Computed values

When NaCl-type LiI is calculated with PET-OMat-S (machine-learned potential), the volume is 27.2 Å³/atom. Experimentally, LiI (Fm-3m) has a volume of 27.00 Å³/atom (diffraction).
We ran PBEsol on Ga2PN (#115) (external pressure of 8 GPa) and found that its lowest optical phonon at the zone centre (negative if imaginary) is 124.0 cm⁻¹.
When ordered Hg0.5Zn0.5S (#156) (external pressure of 3 GPa) is calculated with r²SCAN, the electron effective mass is 0.12 m_e.
We ran HSE06 on TlRbH2 (#123) (at the lattice parameters of CsRbH2) and found that its theoretical band gap is 1.10 eV.
When Sc2PbSnO6 (Pmm2) is calculated with PBE (remark: doubtful), the electron effective mass is 0.85 m_e.
We ran PBE on CaSn2Sb2 (#164) and found that its lowest optical phonon at the zone centre (negative if imaginary) is 35.49 cm⁻¹.
We ran r2SCAN0 on ordered HgS0.25Se0.25Te0.5 (#111) (at the lattice parameters of Cd4SSeTe2) (remark: doubtful: the run may have ended in a false, metastable or unconverged electronic or spin state) and found that its theoretical band gap is 0.49 eV.
When Ge3Hf3N8 (#174) (under biaxial strain of -2% in the (0001) plane) is calculated with PET-OMat-S+D3(BJ) (machine-learned potential), the energy relative to the unstrained cell is 8.548 meV/atom and the mean in-plane stress, positive in tension is -4.604 GPa.
We ran r²SCAN on HfWO5 (#31) (under biaxial strain of -1% in the (100) plane) and found that its energy relative to the unstrained cell is 3.401 meV/atom and its mean in-plane stress, positive in tension is -3.615 GPa.
We ran TPSS on ordered ZnS0.5Se0.25Te0.25 (#25) and found that its electron effective mass is 0.13 m_e.
We ran MACE-MPA-0 (machine-learned potential) on CdHgSe2 (P-4m2) and found that its formation energy is -0.42 eV/atom.
We ran PBEsol on orthorhombic ZnSiN2 (+2% biaxial strain parallel to (010), zero out-of-plane strain) and found that its theoretical smallest direct gap is 3.124 eV.
When half-Heusler IrMnSb is calculated with PBEsol, the lattice constant a is 6.030 Å, the density is 11.18 g/cm³, the mean distance to the nearest neighbour is 2.611 Å, the shortest distance from Sb to its first shell of neighbours is 2.611 Å and the longest distance from Sb to its first shell of neighbours is 2.611 Å. When IrMnSb (F-43m) is measured, a = 6.164 Å (powder).
When Sr2MgGe2O7 (P-421m) (+0.5% uniaxial strain along [001]) is calculated with PBEsol, the energy relative to the unstrained cell is 0.084 meV/atom and the uniaxial stress, positive in tension is 0.543 GPa.
We ran PBE on NiSi2 (Fm-3m) (+2.4% uniaxial strain along [001]) and found that its lowest optical phonon at the zone centre (negative if imaginary) is 294.2 cm⁻¹.
When ZrTa7Si8 (#38) is calculated with PBEsol, the formation energy is -0.36 eV/atom.
We ran PBEsol on ordered CdS0.5Se0.5 (#115) (under biaxial strain of +1.5% in the (001) plane) and found that its energy relative to the unstrained cell is 1.455 meV/atom and its mean in-plane stress, positive in tension is 0.662 GPa.
We ran PBEsol on Mn3Co6Ga2Ge (P-3m1) (remark: doubtful: the average over energy may be far from the value at the Fermi level itself, and can even change the other way) and found that its spin polarisation near the Fermi level is 65.30 %.
We ran PBEsol on CdCoO2 (#166) (under biaxial strain of +1.2% in the (0001) plane) (remark: doubtful: the average over energy may be far from the value at the Fermi level itself, and can even change the other way) and found that its density of states within about 0.2 eV of the Fermi level is 1.023 states/eV per atom.
When a 2D form of TiSeTe is calculated with HSE06 (remark: doubtful: this k-mesh is coarse for a metal), the work function is 4.83 eV.
We ran PBEsol on PbMgSeTe (#160) (external pressure of 2 GPa) and found that its volume is 25.9 Å³/atom.
We ran PET-OMAD-S (machine-learned potential) on NbC (Fm-3m) (on the lattice of VC) (remark: without LO-TO splitting) and found that its highest zone-center phonon is 811 cm-1.
We ran PBEsol on Sn2GeTe3 (#164) (+1.2% strain applied along the [1-100] axis) and found that its volume is 29.4 Å³/atom.
When In2PAs (P-4m2) is calculated with PBE+D3(BJ), the volume is 27.0 Å³/atom.